Simulation summary

formula, symmetry, system, method, remark, result, experiment
Cu2HgBr4, I-42m, -, PBEsol, without LO-TO splitting, maximum zone-center phonon frequency (no LO-TO splitting) 176 1/cm, -
fluorite calcium fluoride, -, -1.5% uniaxial strain along [110], PBE, -, volume 13.9 Å³ per atom, unstrained CaF2 (Fm-3m): volume 13.58 Å³/atom (diffraction)
PbZrO3, P4mm, -, PBE0, -, theoretical E_g (direct) 4.400 eV, -
CdPb3Te4, Pm-3m, +0.8% biaxial strain in the (001) plane, r²SCAN, "doubtful: the k-mesh, or the interpolation on it, may be too coarse", density of states N(E) averaged over approximately E_F ± 0.2 eV 0.059 states/eV per atom, -